DFT results

r2SCAN run on monoclinic Cd4PbTe2Se3 (space group Cm, No. 8) finished: average volume per atom = 32.7 A^3/atom
r2SCAN run on hexagonal MoS3 (space group P63, No. 173) finished: average volume per atom = 21.2 A^3/atom
r2SCAN-L run on C15 NbCo2 (space group Fd-3m) finished: average volume per atom = 12.5 A^3/atom [experimental value: volume = 12.95 Å³/atom (diffraction)]
r2SCAN+rVV10 run on In2GaAlP4 (space group P3m1), at 4 GPa finished: average volume per atom = 21.8 A^3/atom
HSE06 run on tetragonal Al3Ni2Pt (space group P4/mmm, No. 123) finished: average volume per atom = 12.6 A^3/atom
PET-MAD-S 1.6 (machine-learned potential) run on orthorhombic YNaSeTe (space group I212121, No. 24), +0.8% (001) biaxial strain finished: average volume per atom = 33.4 A^3/atom
PET-OMAD-S (machine-learned potential) run on orthorhombic SnZnAg2S2Te2 (space group Fmm2, No. 42) finished: average volume per atom = 26.4 A^3/atom
r2SCAN run on cubic Zn7Pd (space group Fm-3m, No. 225) finished: average volume per atom = 13.9 A^3/atom
PBEsol run on β-WB (space group Cmcm, No. 63), uniaxial [010] strain of -1.2% finished: average volume per atom = 10.2 A^3/atom [experimental value: unstrained WB (I41/amd): volume = 10.27 Å³/atom (diffraction)]
r2SCAN run on triclinic Ga2AlZn9 (space group P-1, No. 2) finished: average volume per atom = 15.1 A^3/atom
r2SCAN run on rhombohedral AgBi4LaS8 (space group R3m, No. 160) finished: average volume per atom = 29.0 A^3/atom
PBEsol run on rhombohedral ordered Sr0.5Ca0.5O (space group R-3m, No. 166), -4.5% (11-20) biaxial strain finished: average volume per atom = 14.4 A^3/atom